Calculated properties

compound & symmetry & case & experiment & method & remark & result \\
\hline
Cu$_2$SnP$_2$Cl$_2$ & Fmm2, No. 42 & - & - & PET-OMat-S (machine-learned potential) & without LO-TO splitting & top zone-centre optical mode 433 cm^-1 \\
TiVW & Imma & - & - & LDA & - & density of electronic states g(E) within roughly 0.2 eV on either side of the Fermi level 1.208 states/eV per atom \\
SrCaHfBiO$_6$ & F-43m, No. 216 & - & - & PBE & - & density of electronic states g(E) within roughly 0.2 eV on either side of the Fermi level 0.218 states/eV per atom \\
hexagonal close-packed lutecium & - & at 6 gigapascals & Lu (P63/mmc) at ambient pressure: volume 29.50 Å³/atom (diffraction) & vdW-DF2 & - & atomic volume 27.0 Å³ per atom \\
antifluorite Li2S & Fm-3m & +2% biaxial strain in the (001) plane, other dimensions held & - & MS2 & - & calculated bandgap 3.79 eV \\
In4GaP5 & Cm & - & - & LDA & - & enthalpy of formation -0.25 eV/atom \\
L21 ZnCo$_2$Ge & - & lattice parameters set to MnCo$_2$Ge values & - & PBE & - & density of electronic states g(E) within roughly 0.2 eV on either side of the Fermi level 0.656 states/eV per atom; mean magnitude of the group velocity on the Fermi surface 2.675 10⁵ m/s; spin polarization near the Fermi level 32.82 %; largest local magnetic moment (spin contribution) 0.153 Bohr magnetons \\
ScInN$_2$ & Cm, No. 8 & - & - & PBEsol & - & CBM effective mass 0.48 m₀ \\
Fe$_2$SeTe & Pmmn, No. 59 & -2.4% [001] uniaxial strain & - & PBEsol & - & maximum distance from Se to its first-shell neighbors 2.502 Å; strain averaged over the two transverse directions 0.598 % \\
InGaTe2 & - & sheet & - & LDA & - & average two-dimensional elastic modulus E$_{2D}$ 53.14 N/m \\
ScGaN$_2$ & Pna2$_1$, No. 33 & - & - & LDA & - & atomic volume 12.3 Å³ per atom \\
Ti$_5$NbC$_3$N$_3$ & Cm, No. 8 & -2.4% [100] uniaxial strain & - & r2SCAN & - & lattice parameter a 9.885 Å; unit-cell parameter b 3.068 Å; length of lattice vector c 8.638 Å; density 5.720 g/cm3; mean NN distance 2.109 Å; shortest C nearest-neighbour distance 2.063 Å \\
Co$_3$NiIn$_2$ & Amm2, No. 38 & - & - & PBEsol & - & lattice parameter a 3.909 Å; unit-cell parameter b 3.451 Å; length of lattice vector c 11.94 Å; density 9.593 g/cm3; mean NN distance 2.516 Å \\
BaSr$_2$Nb$_3$O$_9$ & P4/mmm, No. 123 & -2.25% equibiaxial strain in (001) & - & PET-MAD-S 1.6 (machine-learned potential) & - & atomic volume 12.9 Å³ per atom \\
Ga2ScInO6 & R3 & - & - & LDA & - & calculated E$_g$^dir 2.836 eV \\
Bi2FeAlO6 & R3 & +2% uniaxial strain along [0001] & - & SCAN & - & largest local magnetic moment (spin contribution) 4.063 Bohr magnetons \\
GaRu$_3$C & Pm-3m, No. 221 & - & - & PBE & - & density of electronic states g(E) within roughly 0.2 eV on either side of the Fermi level 0.965 states/eV per atom; modulus of rigidity (Hill average) 124.5 GPa; Young's modulus (Voigt–Reuss–Hill average) 319.9 GPa; elastic stiffness constant C$_{11}$ 490.2 GPa; elastic stiffness constant C$_{12}$ 126.2 GPa; elastic stiffness constant C$_{44}$ 96.16 GPa \\
MnZnTe$_2$ & P-4m2, No. 115 & - & - & MACE-MPA-0 (machine-learned potential) & not the ground state & atomic volume 31.3 Å³ per atom \\
PbBaZr2O6 & P4/mmm & -2% uniaxial strain along [100] & - & PBEsol & - & strain energy E$_s$ 5.649 meV/atom; applied uniaxial stress (σ > 0 for tension) -6.166 GPa \\
bismuth orthotantalate & I4$_1$/a, No. 88 & - & - & PW91 & - & ΔE relative to Cmmm -143.6 meV/atom \\
Co$_2$Ag$_2$Al$_3$ & Cm, No. 8 & -2% [001] uniaxial strain & - & PET-OMat-S (machine-learned potential) & - & strain energy E$_s$ 1.671 meV/atom; applied uniaxial stress (σ > 0 for tension) -1.921 GPa \\
cubic Laves phase HfNi$_2$ & - & - & volume 13.72 Å³/atom (diffraction) & PBE & - & atomic volume 13.8 Å³ per atom \\
FeMn2PtNi4 & P4mm & - & - & MACE-MPA-0 (machine-learned potential) & without LO-TO splitting & top zone-centre optical mode 234 cm^-1 \\
TiPdSi$_2$ & Pmn2$_1$, No. 31 & +1% [100] uniaxial strain & - & PBE & - & density of electronic states g(E) within roughly 0.2 eV on either side of the Fermi level 0.438 states/eV per atom; strain energy E$_s$ 0.575 meV/atom; applied uniaxial stress (σ > 0 for tension) 1.223 GPa \\
body-centered cubic molybdenum & - & - & C44 108.9 GPa (bcc, 298 K) & LDA & - & elastic stiffness constant C$_{44}$ 110.2 GPa \\
zinc monosulfide & P3m1, No. 156 & +2.4% equibiaxial strain in (0001) & - & PET-OMat-S (machine-learned potential) & - & strain energy E$_s$ 10.33 meV/atom; average in-plane normal stress (+ tensile, − compressive) 3.293 GPa \\
KLaTi$_2$O$_6$ & Amm2, No. 38 & +2% [100] uniaxial strain & - & PBEsol & - & maximum distance from K to its first-shell neighbors 2.900 Å; strain averaged over the two transverse directions -0.587 % \\
Cd$_2$AsCl & R3m, No. 160 & - & - & LDA & doubtful: the cell is unstable against strain in DFT & elastic stiffness constant C$_{44}$ 5.13 GPa; Hill-averaged Poisson ratio 0.386 \\
Ce$_2$HfO$_6$ & Immm, No. 71 & +3% [100] uniaxial strain & - & PBEsol & - & maximum distance from O to its first-shell neighbors 2.823 Å; strain averaged over the two transverse directions -0.945 % \\
InGaAsSb & P3m1 & - & - & LDA & - & density of electronic states g(E) within roughly 0.2 eV on either side of the Fermi level 0.126 states/eV per atom \\
Pb$_2$ZrHfO$_6$ & I4mm, No. 107 & - & - & SevenNet-l3i5 (machine-learned potential) & - & atomic volume 14.9 Å³ per atom \\
Mg$_4$CdZnAs$_4$ & Pm, No. 6 & - & - & LDA & - & calculated bandgap 0.40 eV \\